r2SCAN+rVV10 run on WPSb (space group Cmc2_1, No. 36), (010) surface, 12.1 Å film finished: computed band gap = 0.00 eV
DFT-PBE run on A-type scandium sesquioxide, (0001) surface, 22.2 Å film finished: computed band gap = 3.64 eV; vs measured: bulk Sc2O3 (Ia-3): band gap 5.7 eV
DFT (LDA) run on indium(II) selenide (space group R3m, No. 160) (remark: doubtful: the gap is so narrow that the bands may be crossed or inverted) finished: computed band gap = 0.14 eV; vs measured: band gap 1.32 eV (rhombohedral, indirect)
DFT-PBEsol run on orthorhombic platinum monosilicide, (010) surface, 10.8 Å film finished: computed band gap = 0.00 eV; vs measured: bulk PtSi (B31, Pnma): band gap 0 eV (a metal, no gap)
HSE06@PBE run on Cs2PtC2 (space group P-3m1, No. 164), (11-20) surface, 8.6 Å film finished: computed band gap = 1.35 eV
DFT-PBE run on InAl2N3 (space group Cm, No. 8) finished: computed band gap = 1.82 eV
PBE0@PBE run on 3R-molybdenum(IV) selenide finished: computed band gap = 1.80 eV; vs measured: MoSe2 (3-layer polytype, R3m): optical gap 1.4 eV (nanostructure, 2 layers, 4 K, photoluminescence)
PW91 run on ordered Zr0.5Ti0.5Si (space group P2_1/m, No. 11) finished: computed band gap = 0.00 eV
vdW-DF-C09 run on rhombohedral germanium(II) selenide (space group R3m, No. 160), freestanding sheet, 3 layers (remark: doubtful: so small a gap may close between the k-points) finished: computed band gap = 0.02 eV; vs measured: GeSe (Pnma): band gap 1.26 eV (nanostructure, 4 layers, diffuse reflectance)
HSE06@PBE run on zirconium orthogermanate (space group Cmmm, No. 65), (010) surface, 13.4 Å film finished: computed band gap = 3.10 eV
HSEsol run on GeSi2 (space group P3m1, No. 156), (11-20) surface, 5.9 Å film, hydrogen-capped finished: computed band gap = 2.14 eV
DFT-PBE run on ordered Cd0.75Zn0.25Te0.75Se0.25 (space group R3m, No. 160) finished: computed band gap = 0.52 eV
PBE+D3(BJ) run on ordered PtSeTe0.5S0.5 (space group Pm, No. 6) finished: computed band gap = 0.00 eV
DFT-PBE run on MnCoPb (space group P63/mmc), (11-20) surface, 9.0 Å film finished: computed band gap = 0.00 eV
DFT-HSE06 run on lead monoselenide, (001)-oriented slab, about 9 Å thick, with Mg for the outermost Pb finished: computed band gap = 0.91 eV
PBEsol+D3(BJ) run on rhombohedral elemental antimony (space group R-3m, No. 166), (11-20) surface, 6.6 Å film finished: computed band gap = 0.33 eV; vs measured: bulk Sb (amorphous): band gap 0.1 eV
HSE06@PBE run on Si2GeN4 (space group P21/m) finished: computed band gap = 4.97 eV
DFT-HSE06 run on Bi3SbSe3Te3, freestanding sheet finished: computed band gap = 1.36 eV
PBE+D3+SOC run on β-gallium monotelluride, freestanding sheet, 3 layers finished: computed band gap = 0.42 eV; vs measured: GaTe (P63/mmc): smallest direct gap 1.45 eV (film, optical transmission)
DFT-PBEsol run on Ag4SeTe (space group Pc), (010) surface, 8.7 Å film finished: computed band gap = 0.48 eV
DFT-HSE06 run on Sn2Si3Ge5C10 (space group C2) finished: computed band gap = 2.06 eV
PBE+SOC run on LiPd2Sb (space group Fm-3m, No. 225) finished: computed band gap = 0.00 eV
DFT (LDA) run on TiMo (space group Cmme, No. 67), (010) surface, 9.1 Å film finished: computed band gap = 0.00 eV
DFT-r2SCAN run on α-quartz SiO2 (space group P3221), (0001) surface, 9.1 Å film finished: computed band gap = 4.33 eV; vs measured: bulk SiO2 (α-quartz, P3121): band gap 8.9 eV
DFT (LDA) run on half-Heusler LuPtBi, (110) surface, 4.6 Å film finished: computed band gap = 0.00 eV
PBE+D3(BJ) run on ordered Sn0.5Ge0.5SSe (space group Pm, No. 6) finished: computed band gap = 0.27 eV
DFT-PBEsol run on ordered Hf0.5Zr0.5O2 (space group P2_1/m, No. 11), (010) surface, 7.2 Å film finished: computed band gap = 3.51 eV
HSE06@PBE run on alpha-LiSiNO, (100) surface, 5.2 Å film finished: computed band gap = 4.81 eV
revPBE run on Ru2Al3 (space group I4/mmm, No. 139) finished: computed band gap = 0.00 eV
DFT-PBEsol run on ordered Cd0.5Hg0.5S0.5Se0.5 (space group R3m, No. 160), (11-20) surface, 8.5 Å film finished: computed band gap = 1.00 eV
PBE+D3(BJ) run on 1T-HfS2 (space group P-3m1), sheet, 1 layer finished: computed band gap = 1.21 eV; vs measured: bulk HfS2 (P-3m1): band gap 1.96 eV
DFT-PBE run on ZrNbSi2 (space group R-3m, No. 166), (11-20) surface, 5.6 Å film finished: computed band gap = 0.00 eV